Calculated properties

| formula | symmetry | system | theory | remark | result | measured |
|---|---|---|---|---|---|---|
| W2TaTi | P4/mmm, no. 123 | - | SevenNet-0 (machine-learned potential) | without LO-TO splitting | top optical phonon 201 cm⁻¹ | - |
| Pt5NiGeSi5 | Pm, no. 6 | - | AM05 | - | calculated band gap 0.00 eV | - |
| WGeSi | I4mm | - | PBE | doubtful: it includes the strain energy of another functional's geometry | energy of formation -0.09 eV per atom | - |
| MnPbCl6 | Pmma, no. 51 | - | LDA | - | calculated band gap 0.00 eV | - |
| Al6GaAs7 | I-4m2, no. 119 | - | PET-OMat-S+D3(BJ) (machine-learned potential) | - | elastic constant C44 51.96 GPa; Poisson's ratio (Hill average) 0.268; Vickers hardness (empirical estimate) 6.001 GPa; longitudinal speed of sound in a polycrystal 5.642 km/s; transverse speed of sound in a polycrystal 3.179 km/s; elastic Debye temperature 371.3 K | - |
| H2CdO2 | Cm | -1% uniaxial strain along [100] | PBEsol | - | volume 9.8 Å³ per atom | unstrained H2CdO2 (Cm): volume = 9.85 Å³/atom (diffraction) |
| aluminium arsenide | - | +0.5% biaxial strain in the (001) plane | PBEsol | - | volume 23.6 Å³ per atom | unstrained AlAs (F-43m): volume = 22.67 Å³/atom (diffraction) |
| Sn2Ni3Sb2 | Cm, no. 8 | - | MACE-MPA-0 (machine-learned potential) | - | volume 18.6 Å³ per atom | - |
| In4AsP3 | Cc, no. 9 | - | PET-OMAD-S (machine-learned potential) | - | energy of formation -0.20 eV per atom | - |
| LaY | P-6m2 | +2.4% biaxial strain in the (0001) plane | LDA | doubtful | energy relative to the unstrained cell 7.721 meV/atom | - |
| AlPO4 | I-4 | - | PBEsol | - | calculated smallest direct gap 5.761 eV | - |
| PdCo | Pm-3m, no. 221 | - | PBEsol | - | net moment 1.13 μB per atom | PdCo (phase not stated): saturation moment per atom = 1.16 μB |
| MgPbSeTe | R3m, no. 160 | - | PBE | - | density 6.459 g/cm³; mean distance to the nearest neighbour 2.952 Å; lattice constant a 4.271 Å; lattice constant c 21.39 Å; mean distance from the Mg site to its 6 nearest neighbours 2.920 Å | - |
| Mg2SrN2 | P4mm, no. 99 | - | PBEsol | - | lattice constant a 3.775 Å; lattice constant c 5.686 Å; density 3.366 g/cm³; mean distance to the nearest neighbour 2.151 Å; shortest distance from N to its first shell of neighbours 2.039 Å; longest distance from N to its first shell of neighbours 2.223 Å | - |
| chalcopyrite copper indium selenide | I-42d, no. 122 | +1% biaxial strain in the (001) plane | SevenNet-l3i5 (machine-learned potential) | - | energy relative to the unstrained cell 0.874 meV/atom; mean in-plane stress, positive in tension 0.547 GPa | - |
| SiGe | Imm2, no. 44 | - | rSCAN | - | calculated smallest direct gap 0.643 eV | - |
| GaFe3N | Pm-3m, no. 221 | - | MACE-MPA-0 (machine-learned potential) | - | volume 10.6 Å³ per atom | - |
| NaHSn2O5 | Cm, no. 8 | - | SevenNet-0 (machine-learned potential) | without LO-TO splitting | top optical phonon 3619 cm⁻¹ | - |
| CdZn2Te3 | P3m1 | - | LDA | - | hole mass (harmonic mean over directions) 0.183 m_e | - |
| NiPdGe | P4/nmm, no. 129 | +3% biaxial strain in the (001) plane | MACE-MPA-0 (machine-learned potential) | - | energy relative to the unstrained cell 15.21 meV/atom; mean in-plane stress, positive in tension 5.572 GPa | - |
| Zn3Cd3STe5 | Cm, no. 8 | -1% biaxial strain in the (001) plane | PBEsol | - | hole mass (harmonic mean over directions) 0.184 m_e; energy relative to the unstrained cell 1.870 meV/atom; mean in-plane stress, positive in tension -0.916 GPa | - |
| hafnium(IV) silicate | P2_1, no. 4 | -3% biaxial strain in the (001) plane | PBE | doubtful: it includes the strain energy of another functional's geometry | energy relative to the unstrained cell 6.129 meV/atom | - |
| antifluorite Rh2As | - | - | r2SCAN | - | bulk modulus 211 GPa | - |
| W4TaCN4 | P-6m2, no. 187 | - | PBE | - | energy of formation -0.35 eV per atom | - |
| 3R-moly disulfide | R3m, no. 160 | - | PBE | - | calculated band gap 0.75 eV | - |
| MoNiPb2O6 | Fm-3m, no. 225 | - | PBE+U | - | largest spin moment on one atom 1.730 μB | - |
| Ni5Lu | P6/mmm, no. 191 | +2% uniaxial strain along [1-100], other dimensions held | PBE | - | net moment 0.26 μB per atom | - |
| V6PtSi | Pm-3 | -1.5% biaxial strain in the (001) plane | PBE | - | volume 13.2 Å³ per atom | - |
| NiCoSi4 | R-3m, no. 166 | +2% biaxial strain in the (0001) plane | PBEsol | - | volume 13.0 Å³ per atom | - |
| Mo3WS6Se2 | P-6m2, no. 187 | +1.5% uniaxial strain along [11-20] | GFN1-xTB (tight binding) | - | volume 18.2 Å³ per atom | - |
| 2H-AuAlO2 | P63/mmc | - | optB88-vdW | without LO-TO splitting | top optical phonon 762 cm⁻¹ | - |
| MoWS3Se | P3m1, no. 156 | - | rev-vdW-DF2 | - | energy of formation -0.91 eV per atom | - |